Computed values

Within HSE06 hybrid DFT, Rb3BAs2 in C2/c, #15 is found to have a calculated lowest direct bandgap of 2.36 eV, a density ρ of 3.27 g/cm³ and a decomposition energy ΔE_d (compound minus competing phases) of -29 meV per atom. In the lab, it shows a density of 3.334 g/cm³ (monoclinic, single crystal, X-ray density). Na2InCl5 in Cmcm was studied in HSE06 hybrid DFT, where its calculated lowest direct bandgap equals 4.35 eV and its calculated E_g^SOC equals 4.23 eV. Within HSE06 hybrid DFT, yttrium aluminium monoclinic (Y4Al2O9) is found to have a calculated lowest direct bandgap of 6.09 eV. Within HSE06 hybrid DFT, Ag2CuAsSe4 in I-4, #82 is found to have a calculated lowest direct bandgap of 0.41 eV and a calculated E_g^SOC of 0.35 eV. ordered MgSiSb0.5P1.5 in C2, #5 was studied in HSE06 hybrid DFT, where its calculated lowest direct bandgap equals 1.61 eV. YP5 in P2_1/m, #11 was studied in HSE06 hybrid DFT, where its calculated lowest direct bandgap equals 1.36 eV. Within r2SCAN+rVV10, Ag2SiO3 in P2_12_12_1, #19 is found to have a calculated lowest direct bandgap of 0.98 eV. As2S5 in Fdd2, #43 was studied in HSE06 hybrid DFT, where its calculated lowest direct bandgap equals 2.77 eV. K2PbO2 in P-1, #2 was studied in r2SCAN+rVV10, where its calculated lowest direct bandgap equals 2.17 eV. Ca2CdAs2 in Cmc2_1, #36 was studied in HSE06+D3, where its calculated lowest direct bandgap equals 1.60 eV, its density ρ equals 4.79 g/cm³ and its decomposition energy ΔE_d (compound minus competing phases) equals -40 meV per atom. As measured, Ca2CdAs2 (Cmc21) has a band gap of 1.0 eV (UV/vis absorption). Within HSE06 hybrid DFT, P2Se5 in Fdd2, #43 is found to have a calculated lowest direct bandgap of 2.56 eV. NaPbScO4 in Pmc21 was studied in HSE06 hybrid DFT, where its calculated lowest direct bandgap equals 2.94 eV. Within r2SCAN+rVV10, ordered InAs0.5P0.5 in P-4m2, #115 is found to have a calculated lowest direct bandgap of 0.57 eV. Within HSE06 hybrid DFT, LiHoPd6O8 in Pm-3, #200 (remark: 4f levels left out) is found to have a calculated lowest direct bandgap of 0.47 eV. Sr3ZnSb2O9 in P-3m1, #164 was studied in HSE06 hybrid DFT, where its calculated lowest direct bandgap equals 2.67 eV. CoC6H2O4N2·4H2O in P-1, #2 was studied in HSE06 hybrid DFT, where its calculated lowest direct bandgap equals 3.13 eV. Cd2Sn2Sb3P in C2 was studied in HSE06 hybrid DFT, where its calculated lowest direct bandgap equals 0.35 eV and its calculated E_g^SOC equals 0.21 eV. ullmannite-type IrSbSe was studied in HSE06 hybrid DFT, where its calculated lowest direct bandgap equals 2.08 eV, its density ρ equals 11.00 g/cm³ and its decomposition energy ΔE_d (compound minus competing phases) equals -132 meV per atom. As measured, it has a density of 11.04 g/cm³ (pyrite type, 298 K, ordered, X-ray density). Na2BaMg(PO4)2 in P-3, #147 was studied in HSE06 hybrid DFT, where its calculated lowest direct bandgap equals 7.37 eV. BaSrEuBiO6 in P-1 was studied in r2SCAN meta-GGA, where its calculated lowest direct bandgap equals 0.63 eV. Within HSE06 hybrid DFT, Rb2Ba6Sb5HO in I4/mcm, #140 is found to have a calculated lowest direct bandgap of 1.62 eV. Within HSE06 hybrid DFT, Sr2AlSbO6 in Fm-3m is found to have a calculated lowest direct bandgap of 4.13 eV and a calculated E_g^SOC of 4.13 eV. Within HSE06 hybrid DFT, Cu2AlBO4 in I-4, #82 is found to have a calculated lowest direct bandgap of 2.33 eV. Within HSE06 hybrid DFT, Y(NO3)3 in P2_1/c, #14 is found to have a calculated lowest direct bandgap of 5.37 eV and a calculated E_g^SOC of 5.37 eV.